With a calculation of effective masses (r2SCAN on HSE06's structure, without spin-orbit coupling), we obtain for BiCuSe2 in R-3m, no. 166 a mean hole effective mass m_h* of 0.266 m0, a DOS effective mass of electrons m_de of 0.626 m0, an effective electron mass m_n* in the direction of lowest mass of 0.20 m0, a m*_e along the heaviest axis of 0.24 m0, a vertical energy gap from the conduction band edge to the next band up of 3.05 eV and a valence-band DOS effective mass of 1.433 m0.
Calculations on Mg2ScTaO6 in R3, no. 146 with r2SCAN+rVV10 yield a net magnetic moment μ of 0.00 μ_B/atom.
With HSE06, we obtain for Sr3SnSeS3 in Cm, no. 8 a calculated minimum direct energy gap of 1.27 eV, a calculated E_g^SOC of 1.18 eV, a theoretical density of 4.10 g/cm^3 and a ΔE vs. competing phases of 15 meV/atom.
Calculations on NaFe2As2 in I4/mmm, no. 139 with PBEsol yield a volume per atom of 15.8 Å³/atom.
Calculations on La2O(IO3)(IO4) in Pc with r2SCAN+rVV10 yield a volume per atom of 15.1 Å³/atom.
Calculations on CoAlSi in P4/nmm, no. 129 with r²SCAN yield a theoretical density of 4.63 g/cm^3, a cohesive energy of 4.64 eV/atom and an electronic density of states at the Fermi level N(E_F) of 0.575 per eV per atom.
In the lab, NaBaP (P-62m) shows a volume of 28.37 Å³/atom (diffraction). With r2SCAN+rVV10, we obtain for NaBaP in P6_3/mmc, no. 194 a volume per atom of 28.1 Å³/atom.
Calculations on Zr4HCl4 in R3m, no. 160 with r²SCAN yield a planar-surface α_s of 65 %, a plasmonic figure of merit −ε′/ε″ at 633 nm of 0.00, a spectral reflectance at 633 nm of 31 % and an absolute reflectance anisotropy between polarizations at 633 nm of 3 points.
With PBEsol, we obtain for LaZn3Ga in I4mm, no. 107 a net magnetic moment μ of 0.00 μ_B/atom.
Calculations on Li3ReO5 in P2_1, no. 4 with r²SCAN yield a theoretical density of 5.28 g/cm^3 and a cohesive energy of 4.98 eV/atom.
With HSE06, we obtain for LiCuO in I4/mmm a calculated minimum direct energy gap of 3.06 eV, a theoretical density of 4.19 g/cm^3 and a ΔE vs. competing phases of -17 meV/atom.
With r²SCAN, we obtain for rhenium sulfide selenide in F-43m, no. 216 a net magnetic moment μ of 0.00 μ_B/atom.